formula & symmetry & system & measured & functional & result \\
\hline
corderoite (Hg3S2Cl2) & I213 & - & optical gap 3.2 eV & PBEsol & calculated smallest direct gap 1.997 eV \\
TaBa$_{2}$RbO$_{5}$ & Immm, no. 71 & - & - & SCAN & calculated smallest direct gap 3.765 eV \\
Y$_{2}$CaO$_{4}$ & Fd$\bar{3}$m, no. 227 & - & - & HSE06 & calculated smallest direct gap 5.917 eV \\
M-YTaO4 & C2/c & at 1.5 GPa & YTaO4 (C2/c) at ambient pressure: band gap 5.0 eV (transmittance) & DSH & calculated smallest direct gap 7.030 eV \\
cubic gallium(III) antimonide & - & sheared by +0.75% between the [110] and [001] axes & unstrained GaSb (zincblende, F-43m): band gap 0.81 eV (4 K) & TASK & calculated smallest direct gap 0.771 eV \\
BeZnS2 & P-4m2 & - & - & optB88-vdW & calculated smallest direct gap 3.267 eV \\
Au$_{3}$La$_{3}$SbP$_{2}$H$_{3}$ & R3, no. 146 & keeping the La$_{3}$Au$_{3}$SbAs$_{2}$H$_{3}$ lattice & - & HSE06 & calculated smallest direct gap 0.860 eV \\
ordered Mg$_{0.25}$Zn$_{0.75}$O & Cmmm, no. 65 & - & Mg0.25Zn0.75O (alloy, wurtzite, P63mc): band gap 3.8 eV (film, 300 K, optical absorption) & LDA & calculated smallest direct gap 1.445 eV \\
B2AsSb & P-4m2 & - & - & LDA & calculated smallest direct gap 0.913 eV \\
chalcopyrite MgSiAs2 & I-42d & -2% biaxial strain in the (110) plane & unstrained MgSiAs2 (I-42d): band gap 1.83 eV & HSE06 & calculated smallest direct gap 1.677 eV \\
Ca$_{2}$BeSbBi & Cmc2$_{1}$, no. 36 & - & - & MS-B86bl & calculated smallest direct gap 0.789 eV \\
AgLi$_{2}$F$_{3}$ & Immm, no. 71 & - & - & LDA & calculated smallest direct gap 2.290 eV \\
MgLu2O4 & Cmce & - & - & mBJ & calculated smallest direct gap 5.956 eV \\
barium zirconium oxide (BaZrO$_{3}$) & I4/mcm, no. 140 & sheared by +4.5% between the [110] and [001] axes & unstrained BaZrO3 (cubic perovskite, Pm-3m): smallest direct gap 4.89 eV (UV-visible transmittance) & LDA & calculated smallest direct gap 2.956 eV \\
ordered Ge$_{0.875}$Si$_{0.125}$ & Cm, no. 8 & sheared by +4.5% between the [100] and [010] axes & - & MS-PBEl & calculated smallest direct gap 0.339 eV \\
Zn$_{4}$Cd$_{2}$Se$_{4}$STe & P1, no. 1 & keeping the Mg$_{2}$Zn$_{4}$Se$_{4}$STe lattice & - & SCAN+rVV10 & calculated smallest direct gap 1.597 eV \\
CsRbTe & P4/nmm & +3% biaxial strain in the (001) plane, other dimensions held & - & PBEsol+D3(BJ)-ATM & calculated smallest direct gap 1.919 eV \\
ordered Hg$_{0.5}$Zn$_{0.5}$Te$_{0.25}$S$_{0.75}$ & Cm, no. 8 & - & - & HSE06 & calculated smallest direct gap 0.501 eV \\
aluminium sulphide (Al$_{2}$S$_{3}$) & R$\bar{3}$, no. 148 & - & Al2S3 (P61): band gap 4.1 eV & LDA & calculated smallest direct gap 2.252 eV \\
barium indium oxide (Ba$_{2}$In$_{2}$O$_{5}$) & C2/m, no. 12 & - & Ba2In2O5 (Ima2): optical gap 2.94 eV (at an unstated temperature, by diffuse reflectance spectroscopy, on a polycrystal) & DD-RSH-CAM & calculated smallest direct gap 4.518 eV \\
ordered PbS$_{0.25}$Se$_{0.5}$Te$_{0.25}$ & P2/m, no. 10 & - & - & r2SCAN & calculated smallest direct gap 0.490 eV \\
Cd$_{3}$GeI$_{8}$ & R$\bar{3}$m, no. 166 & - & - & HSE06 & calculated smallest direct gap 3.142 eV \\
Zn$_{3}$Mg$_{3}$S$_{2}$Se$_{4}$ & Cm, no. 8 & [010] axis strained uniaxially by +1% & - & PBEsol & calculated smallest direct gap 1.920 eV \\
MgLaAgP2 & P3m1 & on the lattice of MgLaAuP2 & - & r2SCAN & calculated smallest direct gap 1.673 eV \\
caesium lead bromide (CsPbBr$_{3}$) & Cmcm, no. 63 & +3.6% (010) biaxial strain & - & HISS+SOC & calculated smallest direct gap 3.055 eV \\
ordered Cs$_{1.5}$Rb$_{0.5}$AgBi & Pm, no. 6 & - & - & r²SCAN+rVV10 & calculated smallest direct gap 1.024 eV \\
PbCdSn2Se4 & C2/m & +1.5% biaxial strain in the (010) plane & - & HSE06 & calculated smallest direct gap 1.018 eV; energy relative to the unstrained cell 3.090 meV/atom; mean in-plane stress, positive in tension 1.180 GPa \\
LiSbO$_{2}$ & C2/c, no. 15 & - & - & PBEsol+D3(BJ) & calculated smallest direct gap 2.452 eV \\
β-Ge3N4 & P63/m & -3% biaxial strain in the (10-10) plane & - & LDA & calculated smallest direct gap 2.414 eV \\
ThNBr & P4/nmm & -0.5% biaxial strain in the (001) plane & - & r2SCAN & calculated smallest direct gap 3.257 eV \\
ordered Ba$_{0.8}$Sr$_{0.2}$O & I4/m, no. 87 & - & - & TPSS & calculated smallest direct gap 2.229 eV \\
W$_{2}$SrBa$_{2}$O$_{9}$ & R$\bar{3}$m, no. 166 & sheared by +2.25% between the [1$\bar{1}$00] and [0001] axes & - & HSE06 & calculated smallest direct gap 4.139 eV \\